{"compound": "MgNiO₂", "space_group": "P2/m", "method": "r2SCAN+U", "max. atomic moment [μ_B]": 1.70, "saturation magnetisation μ_0M_s [T]": 0.00, "energy by which FM order is favored over the best competing order [meV per magnetic atom]": -8}
{"compound": "CrNbVO₆", "space_group": "P4̄2₁m", "method": "r2SCAN+U", "max. atomic moment [μ_B]": 2.41, "saturation magnetisation μ_0M_s [T]": 0.49, "energy by which FM order is favored over the best competing order [meV per magnetic atom]": 6}
{"compound": "NaVH₄", "space_group": "P4/mmm", "method": "r2SCAN", "max. atomic moment [μ_B]": 1.27, "saturation magnetisation μ_0M_s [T]": 0.00, "absolute spin polarisation at the Fermi level [%]": 0.0, "energy by which FM order is favored over the best competing order [meV per magnetic atom]": -140}
{"compound": "KCuTi₂S₄", "space_group": "R3̄m", "method": "r2SCAN", "remark": "the magnetic order is undecided", "max. atomic moment [μ_B]": 0.70, "saturation magnetisation μ_0M_s [T]": 0.15, "absolute spin polarisation at the Fermi level [%]": 63, "energy by which FM order is favored over the best competing order [meV per magnetic atom]": -1}
{"compound": "MnPdP", "space_group": "P6̄2m", "method": "r2SCAN", "max. atomic moment [μ_B]": 3.91, "saturation magnetisation μ_0M_s [T]": 0.00, "absolute spin polarisation at the Fermi level [%]": 0.0, "energy by which FM order is favored over the best competing order [meV per magnetic atom]": -15.2}
{"compound": "KMnOF₂", "space_group": "I4/mcm", "method": "r2SCAN", "max. atomic moment [μ_B]": 3.10, "saturation magnetisation μ_0M_s [T]": 0.00, "energy by which FM order is favored over the best competing order [meV per magnetic atom]": -141}
{"compound": "ZrMoI₂Br₄", "space_group": "C2/m", "method": "r2SCAN+U+rVV10", "max. atomic moment [μ_B]": 1.68, "saturation magnetisation μ_0M_s [T]": 0.09, "energy by which FM order is favored over the best competing order [meV per magnetic atom]": 2}
{"compound": "MnFeNbO₆", "space_group": "Pna2₁", "method": "r2SCAN+U", "max. atomic moment [μ_B]": 3.95, "saturation magnetisation μ_0M_s [T]": 0.22, "energy by which FM order is favored over the best competing order [meV per magnetic atom]": -35}
{"compound": "CsMnF₄", "space_group": "R3̄", "method": "r2SCAN+U+rVV10", "max. atomic moment [μ_B]": 3.22, "saturation magnetisation μ_0M_s [T]": 0.44, "energy by which FM order is favored over the best competing order [meV per magnetic atom]": 8, "expt.": "CsMnF4 (P4/n): ordered moment = 4 μB (for Mn, 2.2 K, neutron powder diffraction)"}
{"compound": "NpFeSi2", "space_group": "P21/m", "method": "r2SCAN", "max. atomic moment [μ_B]": 3.50, "saturation magnetisation μ_0M_s [T]": 0.00, "absolute spin polarisation at the Fermi level [%]": 0.0, "energy by which FM order is favored over the best competing order [meV per magnetic atom]": -15.7}
{"compound": "UAu₂Al₂", "space_group": "P4/nmm", "method": "r2SCAN", "max. atomic moment [μ_B]": 2.66, "absolute spin polarisation at the Fermi level [%]": 0.0}
{"compound": "Th₂Co₉Ni₈", "space_group": "R3̄m", "method": "r2SCAN", "max. atomic moment [μ_B]": 1.83, "saturation magnetisation μ_0M_s [T]": 0.85, "absolute spin polarisation at the Fermi level [%]": 49, "energy by which FM order is favored over the best competing order [meV per magnetic atom]": 21}